DFT results

Sn2OF2 (space group C2/m) / rVV10 / calculated VBM–CBM gap: 2.33 eV
CuAl2-type In2Cu, +1.5% shear deformation between [001] and [100] / r2SCAN meta-GGA / calculated VBM–CBM gap: 0.00 eV
TiV2Si6 (space group C222), on the lattice of TiNb2Si6 / HSE06 hybrid DFT / calculated VBM–CBM gap: 0.00 eV
ZrSnO4 (space group I-4m2), +2.4% biaxial strain parallel to (001) / HSE06 hybrid DFT / calculated VBM–CBM gap: 4.69 eV
HfZrS4 (space group C2/m) / HSE06+D3(BJ) / calculated VBM–CBM gap: 1.64 eV
LiIO3 (space group P6_3), +1.6% biaxial strain in (0001), no Poisson relaxation / M06-2X / calculated VBM–CBM gap: 8.50 eV; vs experimental value: unstrained LiIO3 (P63): band gap = 4.43 eV (experimental indirect gap at room temperature)
TaVNb2W2C6 (space group Amm2) / BEEF-vdW / calculated VBM–CBM gap: 0.00 eV
CdAlBiS (space group R3m), constrained to the CdAlSbS lattice / HSE06 hybrid DFT / calculated VBM–CBM gap: 0.30 eV
Ti4B2PSe (space group P-6m2) / DFT (PBEsol) / calculated VBM–CBM gap: 0.00 eV
PbS (space group P2_1/m), external pressure of 3 GPa / HSE06 hybrid DFT / calculated VBM–CBM gap: 1.01 eV; vs experimental value: PbS (NaCl type, Fm-3m) at ambient pressure: band gap = 0.42 eV (300 K, direct)
Y4Ti4Ga3Ge (space group I4mm), on the lattice of Y4Ti4Si3Ge / HSE06 hybrid DFT / calculated VBM–CBM gap: 0.00 eV
wurtzite BeO (space group P63mc) / LDA (VWN) / calculated VBM–CBM gap: 7.59 eV; vs experimental value: band gap = 10.6 eV
TiAlC2 (space group P4/mmm) / BEEF-vdW / calculated VBM–CBM gap: 0.00 eV
PbGeSi (space group C2/m), constrained to the SnGeSi lattice / HSE12+SOC / calculated VBM–CBM gap: 0.00 eV
MgSeO4 (space group Pmn2_1) / MN12-SX / calculated VBM–CBM gap: 5.63 eV
MgAu2ZnSn (space group P3m1) / HSE06 hybrid DFT / calculated VBM–CBM gap: 0.00 eV